Computed values

Sr6YAl(BO3)6 in R-3 | r²SCAN | density 4.25 g/cm³ | energy above competing phases -20 meV/atom | cohesive energy 6.49 eV/atom
monoclinic TbY$_{2}$Au$_{2}$As$_{4}$ in C2/m, monoclinic | r²SCAN | density 8.28 g/cm³ | energy above competing phases 90 meV/atom | states at Fermi level 0.23 per eV per atom
IrO40SbSn14Ti4 in P-1 | r²SCANh | theoretical band gap 1.53 eV
HfZr2O6 in P42/nmc, (103) surface | r²SCAN | ionization potential 6.97 eV
(10$\bar{1}$0) hexagonal InZr$_{4}$N$_{3}$ surface in P6$_{3}$/mmc, hexagonal | r²SCAN | surface energy 1.81 J/m²
(111) cubic NiPt surface in Fd$\bar{3}$m, cubic | PET-MAD, on structures that it relaxed and DFT didn't (remark: on the Ni3Pt side of (111), O next to Ni, H to Pt) | barrier to splitting gaseous H2O by a learned potential, which relaxed the structures 0.05 eV | barrier to splitting adsorbed H2O by a learned potential, which relaxed the structures 0.69 eV | transition-state energy for splitting H2O by a learned potential, which relaxed the structures 0.05 eV | energy of H2O's fragments side by side by a learned potential, which relaxed the structures -1.01 eV
Li2HgSnTe4 in #82 | r²SCAN | energy of formation -0.58 eV per atom
tetragonal FePd$_{6}$Pb$_{2}$ in I4/mmm, tetragonal | r²SCAN | energy of formation -0.24 eV per atom
(110) cubic ZnTe surface in F$\bar{4}$3m, cubic | r²SCAN+rVV10 | ionization potential 5.39 eV [experiment: ionisation energy 5.76 eV ((110) face)]
orthorhombic ZnGa$_{2}$SiN$_{4}$ in Pmn2$_{1}$, orthorhombic | r²SCAN | hole mass in the heaviest direction 1.92 mₑ | holes' distance to the next band at their edge 0.42 eV | holes' least distance to the next band, among the states near their edge 0.00 eV | distance from the holes' edge to the other spin's 0.00 eV
orthorhombic CsTiS$_{2}$ in Immm, orthorhombic | r²SCAN | energy of formation -1.61 eV per atom
monoclinic BaPbO$_{2}$ in C2/c, monoclinic | r²SCAN+rVV10 | density 8.00 g/cm³ | energy above competing phases 45 meV/atom | cohesive energy 4.85 eV/atom
cubic W$_{17}$Re$_{12}$ in I$\bar{4}$3m, cubic | r²SCAN | energy of formation 0.07 eV per atom
Zr4MoGe3 in I4/mcm, (210) surface | r²SCAN | work function 3.83 eV
monoclinic Ba$_{4}$O(O$_{2}$)$_{3}$ in C2/m, monoclinic | HSE | theoretical least direct gap 3.93 eV | density 5.61 g/cm³ | energy above competing phases -4 meV/atom
(130) orthorhombic K$_{2}$BeS$_{2}$ surface in Ibam, orthorhombic | r²SCAN | surface energy 0.28 J/m²
rhombohedral CaZr$_{2}$O$_{2}$ in R$\bar{3}$m, rhombohedral | r²SCAN | energy of formation -2.41 eV per atom
(103) orthorhombic Ge$_{2}$Si surface in Pmma, orthorhombic | r²SCAN | surface energy 1.28 J/m²
cubic Mo$_{3}$Zn in Pm$\bar{3}$n, cubic | r²SCAN | volume 15.0 Å³ per atom
tetragonal NaSr$_{2}$LaBe$_{8}$N$_{8}$ in P422, tetragonal | r²SCAN | net moment 0.00 μB per atom
monoclinic Ba$_{3}$SnSi$_{3}$Se in Cc, monoclinic | HSE | theoretical band gap 0.99 eV
rhombohedral AgIn$_{31}$P$_{31}$I in R3m, rhombohedral | r²SCAN+rVV10 | volume 25.7 Å³ per atom
triclinic K$_{2}$PbOTe in P$\bar{1}$, triclinic | r²SCAN | net moment 0.00 μB per atom
tetragonal Ba$_{2}$Sc$_{8}$In$_{2}$Si$_{2}$O$_{3}$ in I4/mmm, tetragonal | r²SCAN | net moment 0.00 μB per atom
(010) orthorhombic Ba$_{2}$Ta$_{2}$O$_{7}$ surface in Cmcm, orthorhombic, atoms: as cut | r²SCAN | semilocal ionisation energy 4.63 eV | semilocal electron affinity 1.11 eV
kesterite-type Cu$_{2}$ZnSiTe$_{4}$ | r²SCAN | energy of formation -0.23 eV per atom
orthorhombic CsAgI$_{2}$ in Cmcm, orthorhombic | r²SCAN+rVV10 | theoretical band gap 2.65 eV
(26$\bar{1}$) monoclinic Zr$_{2}$Ni$_{6}$Rh surface in C2/m, monoclinic | r²SCAN | surface energy 2.24 J/m²
hexagonal Re$_{2}$B$_{3}$ in P$\bar{6}$m2, hexagonal | r²SCAN | bulk modulus 359 GPa
rhombohedral TiBe$_{3}$ in R$\bar{3}$m, rhombohedral | r²SCAN+rVV10 | shear modulus 120 GPa | Young's modulus 276 GPa
trigonal Li$_{15}$Hf$_{8}$N$_{16}$ in P3m1, trigonal | r²SCAN | volume 10.1 Å³ per atom
(011) orthorhombic Cs$_{2}$AgVS$_{4}$ surface in Fddd, orthorhombic | r²SCAN+rVV10 | surface energy 0.15 J/m²